Q: What does HISS give for the (010) surface plane of sodium cyanamide [C2/m, monoclinic] (19.8 Å thick)?
A: The conduction band minimum below the vacuum level is 1.03 eV.

Q: What does r2SCAN give for Hf2N5NbZr2 [I4mm, tetragonal]?
A: The lattice parameter a is 3.195 Å and the lattice constant c is 22.77 Å.

Task: estimate the r2SCAN result for H_i⁰ in B2SeTi5 [I4/mcm, tetragonal] (32-atom cell, chemical potentials of the pure elements).
Answer: E_form -1.11 eV

Q: What does PET-OMat-S (machine-learned potential) give for GaInLa3Ni4 [Cm, monoclinic]?
A: The cell volume per atom is 20.7 Å^3/atom.

Q: What does r2SCAN give for Ni_Si in orthorhombic zinc silicon nitride (1/8 substitution)?
A: The net spin magnetic moment per cell is 2 μ_B and the highest spin magnetic moment among all atomic sites is 1.263 μ_B.

Q: What does r2SCAN+D3(BJ) give for S_I (site 2 of 2) in beta-bismuth monoiodide (1/12 substitution)?
A: The computed largest energy gap near the Fermi level is 0.645 eV and the computed HOMO-LUMO energy gap ΔEHL is 0.000 eV.
As measured, undoped BiI (C2/m) has a band gap of 0.09 eV (ARPES).

Q: What does PBEsol give for S substituting for Se (site 2 of 3) in Cd3Se2Te [Fdd2] (1 in 8)?
A: The substitution energy E_sub is -0.11 eV.

Q: What does HISS give for the (100) surface plane of Cu3Ni [I4/mmm, tetragonal] (7.1 Å thick)?
A: The computed VBM–CBM gap is 0.00 eV.
When bulk Cu0.75Ni0.25 (alloy, Fm-3m) is measured, the band gap is 0 eV (metallic, no gap).

Q: What does r2SCAN give for Lu4NiGa12 [Im-3m] (remark: doubtful)?
A: The DOS within ~0.4 eV of EF is 0.208 states/eV per atom.

Q: What does HSE06 give for Ga6AlN7 [R3m]?
A: The computed largest energy gap near the Fermi level is 3.235 eV and the computed HOMO-LUMO energy gap ΔEHL is 3.235 eV.

Q: What does r2SCAN give for Ru substituting for Nb in LiNbO2 [P63/mmc] (1 in 8)?
A: The lattice parameter a is 2.923 Å, the lattice constant c is 10.40 Å, the average nearest-neighbor distance at the 6-coordinate dopant site is 2.253 Å and the relative change in mean atomic volume is 0.496 %.

Task: estimate the HSE06 result for the (100) surface plane of GeSc2Te4 [I-4m2, tetragonal] (14.6 Å thick).
Answer: surface energy 0.23 J/m²

Q: What does r2SCAN give for AgBa2O6Sb [I4/m, tetragonal]?
A: The cell volume per atom is 14.6 Å^3/atom.

Task: estimate the rVV10 result for Rh_Ag⁰ in Ag2Cl6Rh [R-3, rhombohedral] (36-atom cell, chemical potentials of the pure elements).
Answer: E_form -0.73 eV

Q: What does r2SCAN give for N_i⁰ in Co2ZnZr3 [P4/mmm, tetragonal] (24-atom supercell)?
A: The greatest distance moved by any host atom is 0.311 Å.

Q: What does r2SCAN+rVV10 give for Vac_Te⁰ in MnNiSTe [R3m, rhombohedral] (28-atom supercell) (remark: doubtful)?
A: The highest spin magnetic moment among all atomic sites is 4.106 μ_B.

Q: What does PBEsol give for the (010) surface of Pb5HgTe6 [C2/m] (13.5 Å film)?
A: The ionisation energy is 4.56 eV.

Task: estimate the optB88-vdW result for the (001) surface plane of CdK2S4Sn [I-42m, tetragonal] (13.4 Å thick).
Answer: ionisation energy 5.97 eV

Q: What does r2SCAN give for Sn_Ge in CuAl2-type iron digermanide (1/16 substitution)?
A: The lattice parameter a is 5.995 Å, the lattice constant c is 4.937 Å, the average nearest-neighbor distance at the 15-coordinate dopant site is 2.970 Å and the relative change in mean atomic volume is 2.758 %.

Task: estimate the r2SCAN+SOC result for Zr_Ta (site 2 of 4) in C6Ta4TiW [P3m1, trigonal] (1/16 substitution).
Answer: DOS within ~0.4 eV of EF 0.302 states/eV per atom

Q: What does PET-OMat-S (machine-learned potential) give for Sn_Al in AlIn2Zr3 [P4/mmm, tetragonal] (1/4 substitution)?
A: The substitution energy E_sub is 0.05 eV.

Q: What does optB88-vdW give for the (110) surface plane of rocksalt tin monoselenide [Fm-3m, cubic] (12.6 Å thick)?
A: The surface energy is 0.37 J/m².

Task: estimate the r2SCAN result for Fe3GaSi2 [P6/mmm, hexagonal].
Answer: cell volume per atom 13.4 Å^3/atom

Q: What does r2SCAN give for Vac_Pt⁰ (next to 8 Pt and 4 Ru) in PdPt6Ru [P4/mmm, tetragonal] (32-atom supercell)?
A: The average outward displacement of the defect's nearest neighbors is -0.072 Å and the greatest distance moved by any host atom is 0.101 Å.